Calculated properties

At the PBEsol level, monoclinic indium digermanate (+2% uniaxial deformation along [010], cell otherwise fixed) shows a computed band-gap energy of 1.81 eV. In the lab, unstrained In2Ge2O7 (C2/m) shows a band gap of 4.43 eV. According to r²SCAN+D4, HgZnSe2 in R3m (+2.4% (11-20) biaxial strain) has a computed band-gap energy of 0.00 eV. At the PBE level, Sc2PN in P4/mmm shows a computed band-gap energy of 0.00 eV. At the HSE06+D3(BJ)-ATM level, cubic Ba2BiTaO6 in Fm-3m shows a computed band-gap energy of 3.67 eV. In experiments on Ba2BiTaO6 (R-3), the band gap is 3.2 eV (film, 40 nm, optical absorption). At the HSE06 level, Sb4S3Se3 in P21/m (+1% (001) biaxial strain) shows a computed band-gap energy of 1.35 eV. When Sb4S3Se3 (alloy, Pnma) is measured, the band gap is 1.33 eV (nanostructure, optical absorption). According to LDA, Zn2Al2O5 in P63/mmc (-3% (10-10) biaxial strain) has a computed band-gap energy of 2.41 eV. According to HSE06@PBE, rocksalt potassium fluoride has a computed band-gap energy of 8.39 eV. Experimentally, it has a band gap of 10.8 eV. At the PBEsol level, In3GaSe4 in I-42m (on the lattice of In3GaS4) shows a computed band-gap energy of 0.00 eV. According to PBE0@PBE, cubic barium zirconium oxide (at a pressure of 3 GPa) has a computed band-gap energy of 5.73 eV. In the lab, BaZrO3 (cubic perovskite, Pm-3m) at ambient pressure shows a band gap of 5.33 eV. At the PBE level, Si11C in Pm (-0.5% (001) biaxial strain) shows a computed band-gap energy of 0.00 eV. At the PBEsol level, Y4ZnAs4O in P-43m shows a computed band-gap energy of 0.00 eV. At the revPBE level, Mg4HfN4 in P-43m shows a computed band-gap energy of 2.46 eV. According to r²SCANh, BaSrHfTiO6 in F-43m (-1.5% (001) biaxial strain) has a computed band-gap energy of 3.81 eV. According to PBE, MoZr2C2N in P3m1 has a computed band-gap energy of 0.00 eV. According to HSE06@PBE, InGaAl2N4 in Pm (+1.5% (010) biaxial strain) has a computed band-gap energy of 2.63 eV. At the PBE+U level, Cu2GaInO4 in P-3m1 shows a computed band-gap energy of 0.85 eV.